First-principles data

[DFT (PBE)] BaSrCr2O6 (Fm-3m), +2% biaxial strain in the (001) plane: net magnetic moment μ = 0.00 μ_B/atom
[DFT (PBE)] Sc2Ni2N3Br3 (P-6m2): net magnetic moment μ = 0.24 μ_B/atom
[DFT (r2SCAN)] Mn2CuTa2O8 (P-1): net magnetic moment μ = 0.00 μ_B/atom
[BLYP] CoMn2SnO6 (R3): net magnetic moment μ = 0.90 μ_B/atom
[DFT-LDA] NdAlGe (I41md), +2.4% biaxial strain in the (001) plane: net magnetic moment μ = 1.16 μ_B/atom; vs experiment: unstrained NdAlGe (noncentrosymmetric tetragonal I4_1md, I41md): saturation moment per atom = 0.9333 μB (single crystal, in a saturating field, 2 K, magnetometry)
[DFT (PBEsol)] trinickel tellurate (Ni3TeO6) (R3), +2% isotropic strain within the (0001) plane: net magnetic moment μ = 0.20 μ_B/atom
[DFT (r2SCAN)] VSnSe4, two-dimensional structure, +1.6% in-plane biaxial strain (remark: doubtful): net magnetic moment μ = 0.16 μ_B/atom
[DFT (PBE)] Fe2Co2Ni (C2/m): net magnetic moment μ = 1.83 μ_B/atom
[vdW-DF2] Sr2HfRuO6 (C2/m): net magnetic moment μ = 0.20 μ_B/atom
[DFT (PBEsol)] Au2CoIn (P3m1): net magnetic moment μ = 0.38 μ_B/atom
[DFT (r2SCAN)] FeSb (Cmcm): net magnetic moment μ = 0.00 μ_B/atom
[DFT (r2SCAN)] Fe2Pt3Ni3 (P4mm): net magnetic moment μ = 1.24 μ_B/atom
[DFT (r2SCAN)] BaMnPd2 (P4/mmm): net magnetic moment μ = 1.18 μ_B/atom
[DFT (PBE)] V3Mn2Ga6 (Pmmn): net magnetic moment μ = 0.32 μ_B/atom
[WC] L10 MnPd, sheared by +4.5% between the [100] and [001] axes: net magnetic moment μ = 0.00 μ_B/atom
[DFT (PBE)] Fe2Pt2Co3 (I4/mmm), +1.5% biaxial strain in the (100) plane: net magnetic moment μ = 1.63 μ_B/atom